| Compound | Space group | Case | Method | Result | expt. |
|---|---|---|---|---|---|
| zinc-blende GaP | F-43m | (110) surface, 9.6 Å film | PBEsol+D3(BJ) | theoretical smallest direct gap 1.624 eV | bulk GaP (F-43m): smallest direct gap = 2.77 eV (E0 transition) |
| HfO2 | P42/nmc | neutral hafnium self-interstitial (Hf_i), calculated in a cell of 48 atoms | GGA-PBEsol | largest shift of a host atom 0.168 Å | - |
| NaSrIn3P4 | P-43m | neutral indium-on-strontium antisite defect (In_Sr), calculated in a cell of 36 atoms | GGA-PBE | mean outward shift of the defect site's first shell of neighbours -0.255 Å; largest shift of a host atom 0.255 Å | - |
| LiIrGa2 | Fm-3m | - | GGA-PBEsol | lattice constant a 6.033 Å; density 10.24 g/cm³; mean distance to the nearest neighbour 2.612 Å; shortest distance between two atoms 2.612 Å | a = 6.004 Å (diffraction) |